Computed values

When MgNiZn (space group Imma) is calculated with SevenNet-l3i5 (machine-learned potential) (remark: without LO-TO splitting), the ω_max(Γ) is 334 cm⁻¹.
When AgGaLiPt (space group F-43m, cubic) is calculated with DFT (PBE) (remark: without LO-TO splitting), the ω_max(Γ) is 331 cm⁻¹.
We ran DFT (PBEsol) on marcasite-type ruthenium diantimonide (space group Pnnm, orthorhombic) (remark: without LO-TO splitting) and found that its ω_max(Γ) is 249 cm⁻¹.
As measured, Li2CO3 (C2/c) has a highest zone-centre phonon of 1468 cm⁻¹ (powder, ATR infrared spectroscopy). When dilithium carbonate (space group C2/m, monoclinic) is calculated with r2SCAN meta-GGA (remark: without LO-TO splitting), the ω_max(Γ) is 1483 cm⁻¹.
When Cd2ZrTiO6 (space group P4/mmm) is calculated with MACE-MPA-0 (machine-learned potential) (remark: without LO-TO splitting), the ω_max(Γ) is 770 cm⁻¹.
Experimentally, unstrained GaS (β, P63/mmc) has a highest zone-centre phonon of 360.7 cm⁻¹ (293 K, A1g, Raman-active modes, Raman scattering). When beta-gallium monosulfide ((0001) biaxial strain, ε = +1.5%) is calculated with PET-OMAD-S+D3(BJ) (machine-learned potential) (remark: without LO-TO splitting), the ω_max(Γ) is 357 cm⁻¹.
We ran SevenNet-0 (machine-learned potential) on CoSiTi (space group P-62m, hexagonal) ((0001) biaxial strain, ε = +1%) (remark: without LO-TO splitting) and found that its ω_max(Γ) is 392 cm⁻¹.
When Hg4SeTe3 (space group P-43m, cubic) is calculated with DFT (PBE) (remark: without LO-TO splitting), the ω_max(Γ) is 136 cm⁻¹.
When GeN4Sn2 (space group P2_1/m, monoclinic) is calculated with DFT (PBEsol) (remark: without LO-TO splitting), the ω_max(Γ) is 800 cm⁻¹.
We ran PET-OMat-S (machine-learned potential) on Na2NbP4Ta (space group C2/m, monoclinic) (remark: without LO-TO splitting) and found that its ω_max(Γ) is 332 cm⁻¹.
In the lab, AgCl (Fm-3m) shows a highest zone-centre phonon of 105 cm⁻¹ (290 K, far-infrared reflection). When rock-salt AgCl (space group Fm-3m) is calculated with DFT (PBEsol) (remark: doubtful; without LO-TO splitting), the ω_max(Γ) is 103 cm⁻¹.
In experiments on Ge (diamond, Fd-3m), the highest zone-centre phonon is 300.7 cm⁻¹ (single crystal, 298 K, Raman scattering). We ran GFN1-xTB (tight binding) on Ge (space group Cmcm) (remark: without LO-TO splitting) and found that its ω_max(Γ) is 239 cm⁻¹.
We ran r2SCAN meta-GGA on IMgScSe2 (space group I-4m2, tetragonal) (pressure: 1.5 GPa) (remark: without LO-TO splitting) and found that its ω_max(Γ) is 305 cm⁻¹.
When HfNi2V (space group P4/mmm, tetragonal) is calculated with DFT (PBEsol) (remark: without LO-TO splitting), the ω_max(Γ) is 235 cm⁻¹.
We ran PET-OMat-S (machine-learned potential) on SeTa3Te5 (space group Cm, monoclinic) (remark: without LO-TO splitting) and found that its ω_max(Γ) is 226 cm⁻¹.
When Pb3Si5 (space group R3m) is calculated with PET-OMAD-S (machine-learned potential) (remark: without LO-TO splitting), the ω_max(Γ) is 440 cm⁻¹.
Measurements on unstrained TiO2 (rutile, P42/mnm) find a highest zone-centre phonon of 826 cm⁻¹ (Raman-active B2g mode). When titanium(IV) oxide (space group P3_221, trigonal) ((11-20) biaxial strain, ε = +2.4%) is calculated with DFT (PBEsol) (remark: without LO-TO splitting), the ω_max(Γ) is 967 cm⁻¹.
When Co4Fe2GaTl (space group R-3m, rhombohedral) is calculated with PET-OMat-S (machine-learned potential) (remark: without LO-TO splitting), the ω_max(Γ) is 259 cm⁻¹.
When GaAl3N4 (space group Pm) (+0.75% biaxial strain in the (001) plane) is calculated with DFT (PBEsol) (remark: without LO-TO splitting), the ω_max(Γ) is 719 cm⁻¹.
When AlInO3 (space group R3m, rhombohedral) ((10-10) biaxial strain, ε = -0.75%) is calculated with MACE-MPA-0 (machine-learned potential) (remark: without LO-TO splitting), the ω_max(Γ) is 631 cm⁻¹.
We ran optB88-vdW on SrGa2 (space group P6/mmm) (remark: without LO-TO splitting) and found that its ω_max(Γ) is 241 cm⁻¹.
We ran PET-OMat-S (machine-learned potential) on Cd3S4Zn (space group P-43m, cubic) (remark: without LO-TO splitting) and found that its ω_max(Γ) is 282 cm⁻¹.
In experiments on BAs (zinc blende, F-43m), the highest zone-centre phonon is 697.7 cm⁻¹ (single crystal, Raman spectroscopy). When boron monoarsenide (space group P3m1, trigonal) is calculated with r2SCAN+rVV10 (remark: without LO-TO splitting), the ω_max(Γ) is 850 cm⁻¹.
When AlIn2N4Y (space group I4/mmm, tetragonal) (pressure: 4 GPa) is calculated with MACE-MPA-0+D3(BJ) (machine-learned potential) (remark: without LO-TO splitting), the ω_max(Γ) is 544 cm⁻¹.